DFT results

Calculations on triclinic CaGe2O5 (ε_biax = +3% in the (010) plane, all other strains zero) with r2SCAN yield a strain energy per atom of 19.91 meV/atom and an average in-plane stress (tensile positive) of 9.268 GPa.
Calculations on Ti4Mo3 in C2/m (+3% biaxial strain in the (100) plane, other dimensions held) with r2SCAN yield a strain energy per atom of 28.26 meV/atom and an average in-plane stress (tensile positive) of 9.442 GPa.
Calculations on BClBrI in P2_1/m, #11 (under biaxial strain of -0.5% in the (010) plane) with HSE06+D3 yield a theoretical min. direct gap of 4.701 eV.
With PBEsol, we obtain for copper(II) titanate (CuTiO3) in P-1, #2 a volume of 10.5 Å³ per atom.
Calculations on NbWCo10 in P312 with PBEsol yield a total magnetic moment per atom of 0.75 Bohr magnetons per atom.
Calculations on palmierite-type Ba3Nb2O8 with rSCAN yield a volume of 17.3 Å³ per atom. When it is measured, the volume is 17.29 Å³/atom (diffraction).
With r2SCAN, we obtain for Na2PdF3Cl in Amm2, #38 (remark: doubtful) a m_h* (harmonic average over directions) of 1.145 m₀.
Calculations on ordered Sn1.5Ge1.5Cl8 in P1, #1 (uniaxial strain ε = +1.5% along [100]) with r²SCAN+rVV10 yield a m_e* of 1.51 m₀.
Calculations on Co4AgNi in P-6m2, #187 with r2SCAN yield a total magnetic moment per atom of 1.32 Bohr magnetons per atom.
Calculations on LaLuCu2O6 in R32, #155 (at 4 GPa) with SCAN yield a theoretical band gap E_g of 0.00 eV.
Calculations on hexagonal WSi2 in P6222 with SCAN yield a volume of 13.2 Å³ per atom. As measured, WSi2 (I4/mmm) has a volume of 13.48 Å³/atom (diffraction).
Calculations on Ca3Sb2P in P-62m with r2SCAN (remark: doubtful) yield an average DOS within approximately ±0.4 eV of the Fermi level of 0.102 states/eV per atom.